Calculated properties

| compound | symmetry | method | remark | result | experiment |
|---|---|---|---|---|---|
| monoclinic TaLaSr₂O₆ | P2₁/c, no. 14 | r²SCAN | - | computed smallest direct gap 4.47 eV; computed band gap including spin-orbit coupling 4.27 eV | - |
| triclinic C₃₆H₃₄CoN₂O₆ | P1̄, no. 2 | r2SCAN+rVV10 | - | elastic stiffness constant C44 9.4 GPa; elastic stiffness constant C55 8.0 GPa; elastic stiffness constant C66 10.8 GPa; elastic stiffness constant C14 -0.2 GPa; elastic stiffness constant C15 -0.5 GPa; elastic stiffness constant C16 2.2 GPa | - |
| La4SnAsSe2 | P2/m | r2SCAN+rVV10 | - | ε2 at 3 eV excluding the intraband (Drude) term 7.8; ε2 at 5 eV excluding the intraband (Drude) term 7.7 | - |
| orthorhombic Hf₃Mg₂Sc₂ | Cmmm, no. 65 | r²SCAN | - | electric field gradient Vzz at Sc -1.91 ×10²¹ V/m²; ηQ(Sc) 0.42; abs(CQ) for Sc 10.1 MHz; highest ν_NQR(Sc) 2.13 MHz; electric field gradient Vzz at Mg -0.91 ×10²¹ V/m²; ηQ(Mg) 0.95 | - |
| Rb2PbHfTe4 | P2/m | r2SCAN+rVV10 | - | effective mass of electrons 0.51 m₀ | - |
| rhombohedral Zn₉SrBa₂ | R3̄m, no. 166 | r²SCAN | - | Bader partial charge averaged over Ba sites 1.05 e; Bader partial charge averaged over Sr sites 1.36 e; Bader partial charge averaged over Zn sites -0.38 e | - |
| monoclinic VFrP₂S₇ | C2, no. 5 | r2SCAN+rVV10 | - | n(V 3d) per atom summed over filled states 3.6; normalized first moment of the occupied V 3d projected density of states about the VBM -1.76 eV; n(P 3p) per atom summed over filled states 2.8; n(S 3p) per atom summed over filled states 4.6; normalized first moment of the occupied S 3p projected density of states about the VBM -3.09 eV | - |
| rhombohedral PtZnSr₃O₆ | R3̄c, no. 167 | r²SCAN | - | mh* (ab plane) 3.7 m₀; hole mass parallel to the c-axis 1.2 m₀ | - |
| Ba6Ti2Nb10Si8O51 | P1 | r²SCAN | - | n-type DOS effective mass 5.8 m₀; CB effective density of states at 300 K 3.5e+20 cm⁻³; ΔE to next CB 0.10 eV; effective mass of a hole (m*h) 7.9 m₀; DOS effective mass m*_DOS (holes) 9.7 m₀; effective valence band density of states (300 K) 7.6e+20 cm⁻³ | - |
| monoclinic Tl₃KRb₂Br₆ | C2/m, no. 12 | r2SCAN+rVV10 | - | computed smallest direct gap 3.61 eV; computed band gap including spin-orbit coupling 3.38 eV | - |
| C28H28N2NiO2S4 | P-1 | r2SCAN+rVV10 | - | absolute difference between majority- and minority-spin VBM energies 0.80 eV; width of the fully spin-polarized energy window above the CBM 0.03 eV | - |
| Ca2Au2Bi | P4/mbm | r2SCAN+rVV10 | - | NN Au–Au separation 2.79 angstrom; minimum calcium–gold bond distance d_min 3.01 angstrom; minimum gold–bismuth bond distance d_min 3.27 angstrom | - |
| trigonal NbHfCAs | P3̄m1, no. 164 | r²SCAN | metallic, and in good metals electrons carry most of the heat | ratio of bulk to shear moduli (K/G) 1.50; speed of longitudinal sound waves 6.16 km/s; transverse wave speed cT 3.66 km/s; mean acoustic wave velocity 4.06 km/s; Debye temperature 490 K; theoretical minimum κL 1.2 W/(m K) | - |
| orthorhombic Ca₅Te₃O₁₄ | Cmce, no. 64 | r²SCAN | - | energy spacing of the two uppermost valence bands 0.00 eV | - |
| orthorhombic SnCu₂BaSe₄ | I222, no. 23 | r2SCAN+rVV10 | - | pressure coefficient of the band gap dE_g/dP -87.2 meV/GPa; computed volumetric deformation potential of the energy gap 2.70 eV; computed volume deformation potential of the minimum direct band gap 2.70 eV; bulk modulus of elasticity 30.9 GPa | - |
| cubic NaBC₄N₄ | Fd3̄m, no. 227 | HSE | - | computed band gap 8.21 eV | - |
| tetragonal InZn₂Pd₄Ti | P4/mmm, no. 123 | r²SCAN | - | volume per atom 15.2 Å^3/atom | - |
| FrCuF3 | I4/mcm | r²SCAN | - | size of the spin moment per copper atom with spin-orbit interaction included 0.70 μB | - |
| orthorhombic NbCsB₂O₆ | Pmn2₁, no. 31 | r²SCAN | - | average Bader volume per Cs atom 34.7 Å³; average Bader volume per Nb atom 9.1 Å³; average Bader volume per B atom 1.8 Å³; average Bader volume per O atom 16.8 Å³ | - |
| orthorhombic AgPd₂As | Cmcm, no. 63 | r²SCAN | - | Bader partial charge averaged over Pd sites -0.13 e; Bader partial charge averaged over Ag sites 0.15 e; Bader partial charge averaged over As sites 0.10 e | - |
| monoclinic C₁₀H₁₂N₂O₆S₂ | P2₁/c, no. 14 | r2SCAN+rVV10 | - | hole mass parallel to the c-axis 0.86 m₀; hole mass along the b-axis 2.7 m₀ | - |
| monoclinic ZrU₂Rb₂S₆ | C2/m, no. 12 | r2SCAN+rVV10 | - | abs(CQ) for Zr 2.72 MHz; highest ν_NQR(Zr) 0.741 MHz | - |
| K2LiIrCl6 | P-3m1 | r2SCAN+rVV10 | - | energy spacing of the two uppermost valence bands 0.03 eV | - |
| orthorhombic AuNi₂Fe | Pmmm, no. 47 | r²SCAN | - | free-carrier plasma energy without interband screening 6.12 eV; minimum unscreened plasma energy over polarizations 5.80 eV; plasmonic figure of merit −ε′/ε″ at 633 nm 0.46; solar energy absorption of an opaque layer 32 %; T_lum (film thickness 10 nm) 19 %; width of the hyperbolic frequency range 0.00 eV | - |
| CaCu5-type Ni₅Th | - | r²SCAN | - | volume per atom 13.7 Å^3/atom | volume = 13.96 Å³/atom (diffraction) |
| rhombohedral AlRu₄Zr₂Sc | R3̄m, no. 166 | r²SCAN | - | elastic stiffness constant C11 289 GPa; elastic stiffness constant C12 123 GPa; elastic stiffness constant C13 146 GPa; elastic stiffness constant C33 273 GPa; elastic stiffness constant C44 94.8 GPa; elastic stiffness constant C14 18.2 GPa | - |
| monoclinic BiAgBaSe₃ | P2₁/m, no. 11 | r2SCAN+rVV10 | - | ratio of bulk to shear moduli (K/G) 1.94; speed of longitudinal sound waves 3.26 km/s; transverse wave speed cT 1.80 km/s; mean acoustic wave velocity 2.01 km/s; Debye temperature 195 K; theoretical minimum κL 0.41 W/(m K) | - |
| monoclinic V₂O₃F₃ | Cm, no. 8 | r2SCAN+U+rVV10 | - | Néel temperature TN 5.9 K; magnetic transition temperature (MFA) 8.5 K; Curie–Weiss temperature 5.9 K; width of the magnon spectrum 8.2 meV; max. magnon speed 0.98 km/s; minimum magnon velocity v_min 0.44 km/s | - |
| K2NiRh2O6 | C2/m | r2SCAN+U | - | n(K 3p) per atom summed over filled states 5.9; normalized first moment of the occupied K 3p projected density of states about the VBM -13.37 eV; n(Ni 3d) per atom summed over filled states 8.2; normalized first moment of the occupied Ni 3d projected density of states about the VBM -3.28 eV; n(Rh 4d) per atom summed over filled states 7.0; normalized first moment of the occupied Rh 4d projected density of states about the VBM -3.11 eV | - |
| orthorhombic ZnRuNiSc | Pmmm, no. 47 | r²SCAN | - | electric field gradient Vzz at Zn -3.11 ×10²¹ V/m²; ηQ(Zn) 0.86; abs(CQ) for Zn 9.18 MHz; highest ν_NQR(Zn) 2.49 MHz | - |
| Ba2Ca3Ag2 | C2/m | r²SCAN | - | elastic stiffness constant C11 26.3 GPa; elastic stiffness constant C12 16.4 GPa; elastic stiffness constant C13 13.3 GPa; elastic stiffness constant C22 27.1 GPa; elastic stiffness constant C23 16.4 GPa; elastic stiffness constant C33 25.3 GPa | - |
| monoclinic PtPd₂V | P2₁/m, no. 11 | r²SCAN | - | electric field gradient Vzz at V 2.62 ×10²¹ V/m²; ηQ(V) 0.77; abs(CQ) for V 3.30 MHz; highest ν_NQR(V) 0.662 MHz | - |